Calculated properties

Crystal  Symmetry  Case  Method  Remark  Result  lab value
MoSi2  P6222  on the lattice of CrSi2  SevenNet-l3i5 (machine-learned potential)  without LO-TO splitting  highest Γ-point phonon frequency 460 cm⁻¹  unstrained MoSi2 (I4/mmm): highest zone-centre phonon = 440 cm⁻¹ (Raman scattering)
Pb3ZrNb2O9  #65  (001) in-plane biaxial strain of +0.8%  r2SCAN  -  V/N 14 Å^3/atom  -